Task: estimate the HSE06 result for the (001) surface of SrBiAs in Cmcm (4.3 Å film) (remark: doubtful: it includes the strain energy of another functional's geometry).
Answer: γ<sub>surf</sub> 0.45 J/m^2

Q: What does r2SCAN+D3(BJ) give for SnGe<sub>3</sub>S<sub>4</sub>Se<sub>4</sub> in P222?
A: The mean bond length at the Ge site for 4-fold coordination is 2.287 angstrom.

Task: estimate the optB88-vdW result for Se<sub>S</sub> (site 5 of 8) in TaNb<sub>2</sub>WS<sub>8</sub> in R3m (1 in 24) (remark: doubtful: it includes the strain energy of another functional's geometry).
Answer: substitution energy 0.91 eV

Task: estimate the OFR2 result for skippenite (Bi2Se2Te) in R-3m.
Answer: calculated maximum bandgap in the neighbourhood of the Fermi energy 0.831 eV and calculated electronic gap between occupied and empty levels 0.831 eV
As measured, Bi2Se2Te (alloy, R-3m) has a band gap of 0.25 eV (ARPES at 10-80 K).

Task: estimate the HSE06 result for the (100) surface plane of PbTe<sub>2</sub> in I4/mcm (10.3 Å film) (remark: doubtful).
Answer: IP 4.93 eV

Q: What does HSE06 give for CoCrO<sub>4</sub> in Cmcm?
A: The maximum spin magnetic moment on a single atom is 2.682 μ_B.

Task: estimate the PBEsol result for a sheet of Sc2Se3.
Answer: IP 6.22 eV

Q: What does HSEsol give for W<sub>Mo</sub> in TiMoAlN in P6<sub>3</sub>mc (1 in 8)?
A: The DOS near E<sub>F</sub> (about ±0.4 eV) is 0.428 states/eV per atom.

Task: estimate the PBEsol result for Hf<sub>Ta</sub> in TaIrCoAl in P4mm (1 in 8).
Answer: DOS near E<sub>F</sub> (about ±0.4 eV) 0.640 states/eV per atom

Task: estimate the PBEsol result for Co<sub>Si</sub><sup>0</sup> in Sr<sub>2</sub>RhCoSi<sub>2</sub> in P-4m2 (24-atom cell).
Answer: DOS near E<sub>F</sub> (about ±0.4 eV) 0.718 states/eV per atom, spin polarisation in the vicinity of the Fermi level -16.54 % and maximum spin magnetic moment on a single atom 1.659 μ_B

Q: What does PBEsol give for a neutral Mo-on-Ti antisite (10-fold site) in Ti3WMo2B4 in Amm2 (30-atom cell)?
A: The DOS near E<sub>F</sub> (about ±0.4 eV) is 0.331 states/eV per atom.

Q: What does r2SCAN+SOC give for the (0001) surface of Ni3Sn-type La3Al in P63/mmc (8.1 Å film)?
A: The E<sub>vac</sub> − E<sub>F</sub> is 3.22 eV.